Simulation summary

compound, space group, functional, remark, result, measured
Ag2CuFeO4, "P2/m, #10", r2SCAN+U, -, highest magnetic moment on any atom 3.99 μ_B; spontaneous magnetization 0.00 T; E(lowest non-FM order) − E(FM) -13 meV per magnetic atom, -
CaMnSnO4, Pnma, r2SCAN+U, -, highest magnetic moment on any atom 4.18 μ_B; spontaneous magnetization 0.00 T; E(lowest non-FM order) − E(FM) -25 meV per magnetic atom, -
Mg16Cr7WN24, "Pm, #6", DFT-r2SCAN, the magnetic order is undecided, highest magnetic moment on any atom 1.24 μ_B; spontaneous magnetization 0.16 T, -
Ag8Cd15Al8RhO32, "I-4, #82", DFT-r2SCAN, the magnetic order is undecided, highest magnetic moment on any atom 1.89 μ_B; spontaneous magnetization 0.04 T; E(lowest non-FM order) − E(FM) 0.0 meV per magnetic atom, -
Ni3TeSe, "P2_1/m, #11", r2SCAN+rVV10, -, highest magnetic moment on any atom 0.56 μ_B; spontaneous magnetization 0.00 T; abs(P(E_F)) 0.00 %; E(lowest non-FM order) − E(FM) -5 meV per magnetic atom, -
Bi3Ta13O36, P1, DFT-r2SCAN, -, highest magnetic moment on any atom 0.80 μ_B; spontaneous magnetization 0.00 T; E(lowest non-FM order) − E(FM) -1 meV per magnetic atom, -
Cs24Pr7CrO24, "Cm, #8", r2SCAN0, 4f moments left out; the magnetic order is undecided, highest magnetic moment on any atom 1.54 μ_B; spontaneous magnetization 0.01 T, -
CuFeO(PO4), "Pnma, #62", r2SCAN+U, -, highest magnetic moment on any atom 3.94 μ_B; spontaneous magnetization 0.00 T; E(lowest non-FM order) − E(FM) -59 meV per magnetic atom, -
CaCo2As2, "I4/mmm, #139", revTPSS, the magnetic order is undecided, highest magnetic moment on any atom 0.66 μ_B; spontaneous magnetization 0.19 T; abs(P(E_F)) 20 %; E(lowest non-FM order) − E(FM) 4 meV per magnetic atom, "ordered moment 0.37 μB (for Co, 10 K, saturation magnetisation)"
AlVW2O8, "P2/c, #13", r2SCAN+U, -, highest magnetic moment on any atom 1.57 μ_B; spontaneous magnetization 0.00 T; E(lowest non-FM order) − E(FM) -5 meV per magnetic atom, -
MgCrTi(PO4)3, R3c, r2SCAN+U+rVV10, the magnetic order is undecided, highest magnetic moment on any atom 2.38 μ_B; spontaneous magnetization 0.16 T; E(lowest non-FM order) − E(FM) 0.0 meV per magnetic atom, -
Mn6Ga2N, "P4/mmm, #123", DFT-r2SCAN, -, highest magnetic moment on any atom 3.86 μ_B; spontaneous magnetization 0.72 T; abs(P(E_F)) 2 %; E(lowest non-FM order) − E(FM) -81 meV per magnetic atom, -
Sc6As2S, "C2/m, #12", DFT-r2SCAN, the magnetic order is undecided, highest magnetic moment on any atom 0.25 μ_B; spontaneous magnetization 0.00 T; abs(P(E_F)) 0.00 %; E(lowest non-FM order) − E(FM) -3 meV per magnetic atom, -
monoclinic Gd2O3, "C2/m, #12", DFT-r2SCAN, -, highest magnetic moment on any atom 6.85 μ_B; spontaneous magnetization 0.00 T; E(lowest non-FM order) − E(FM) -5 meV per magnetic atom, -
Rb2WF6, "I4/mmm, #139", r2SCAN+U, the magnetic order is undecided, highest magnetic moment on any atom 0.92 μ_B; spontaneous magnetization 0.14 T; E(lowest non-FM order) − E(FM) 0.0 meV per magnetic atom, -
Fe7Ni, "Im-3m, #229", DFT-r2SCAN, -, highest magnetic moment on any atom 2.88 μ_B; spontaneous magnetization 2.46 T; abs(P(E_F)) 15 %; E(lowest non-FM order) − E(FM) 170 meV per magnetic atom, -
ferberite (FeWO4), "P2/c, #13", r2SCAN+rVV10, -, highest magnetic moment on any atom 3.40 μ_B; spontaneous magnetization 0.00 T; E(lowest non-FM order) − E(FM) -22 meV per magnetic atom, "ordered moment 4.75 μB (for Fe, 30 K, neutron powder diffraction)"
Fe3Pd8, Cmmm, DFT-r2SCAN, -, highest magnetic moment on any atom 3.57 μ_B; spontaneous magnetization 0.95 T; abs(P(E_F)) 51 %; E(lowest non-FM order) − E(FM) 26 meV per magnetic atom, -
La3Cr2N6, I4/mmm, DFT-r2SCAN, -, highest magnetic moment on any atom 1.23 μ_B; spontaneous magnetization 0.00 T; abs(P(E_F)) 0.00 %, -
Sr32ScV7N32, "P1, #1", DFT-r2SCAN, -, highest magnetic moment on any atom 0.03 μ_B; spontaneous magnetization 0.02 T, -
Cr2O3, "R-3c, #167", DFT-r2SCAN, -, highest magnetic moment on any atom 2.35 μ_B; spontaneous magnetization 0.00 T; E(lowest non-FM order) − E(FM) -72 meV per magnetic atom, "ordered moment 2.76 μB (corundum, for Cr, extrapolated to 0 K)"
Fe3Zn, "Fm-3m, #225", DFT-r2SCAN, -, highest magnetic moment on any atom 2.89 μ_B; spontaneous magnetization 1.90 T; abs(P(E_F)) 18 %; E(lowest non-FM order) − E(FM) 124 meV per magnetic atom, -
SrCoO3, "Cmcm, #63", DFT-r2SCAN, the magnetic order is undecided, highest magnetic moment on any atom 0.65 μ_B; spontaneous magnetization 0.21 T; abs(P(E_F)) 100 %; E(lowest non-FM order) − E(FM) 3 meV per magnetic atom, "SrCoO3 (cubic perovskite, Pm-3m): ordered moment 2.1 μB (polycrystal, for Co, electrochemical synthesis), saturation moment per atom 0.5 μB"
Sc17OsMo3O36, "P1, #1", DFT-r2SCAN, the magnetic order is undecided, highest magnetic moment on any atom 1.19 μ_B; spontaneous magnetization 0.02 T; E(lowest non-FM order) − E(FM) 1 meV per magnetic atom, -
wilkmanite (Ni3Se4), -, r2SCAN+rVV10, -, highest magnetic moment on any atom 0.83 μ_B; spontaneous magnetization 0.04 T; abs(P(E_F)) 33 %, -
PrCoC2, "Cc, #9", DFT-r2SCAN, 4f moments left out; the magnetic order is undecided, highest magnetic moment on any atom 0.27 μ_B; spontaneous magnetization 0.00 T; abs(P(E_F)) 0.00 %; E(lowest non-FM order) − E(FM) -2 meV per magnetic atom, -
Sn7MoO16, "C2, #5", r2SCANh, -, highest magnetic moment on any atom 1.07 μ_B; spontaneous magnetization 0.00 T; E(lowest non-FM order) − E(FM) -2 meV per magnetic atom, -
Zn4Fe4Rh3RuO16, C2/m, DFT-HSE06, -, highest magnetic moment on any atom 4.05 μ_B; spontaneous magnetization 0.04 T; E(lowest non-FM order) − E(FM) -3 meV per magnetic atom, -
Nb8Fe, "Fmmm, #69", DFT-r2SCAN, -, highest magnetic moment on any atom 2.21 μ_B; spontaneous magnetization 0.00 T; abs(P(E_F)) 0.00 %; E(lowest non-FM order) − E(FM) -22 meV per magnetic atom, -
AlVO3, "R3c, #161", DFT-HSE06, -, highest magnetic moment on any atom 1.55 μ_B; spontaneous magnetization 0.50 T; E(lowest non-FM order) − E(FM) 5 meV per magnetic atom, -
Cu16Cd7PtO32, "I-4, #82", r2SCAN+U, -, highest magnetic moment on any atom 0.44 μ_B; spontaneous magnetization 0.00 T; abs(P(E_F)) 76 %, -
Cu16Cd7NiSn8Te16S16, "Fmm2, #42", r2SCAN+rVV10, the magnetic order is undecided, highest magnetic moment on any atom 1.16 μ_B; spontaneous magnetization 0.00 T; abs(P(E_F)) 0.00 %; E(lowest non-FM order) − E(FM) -2 meV per magnetic atom, -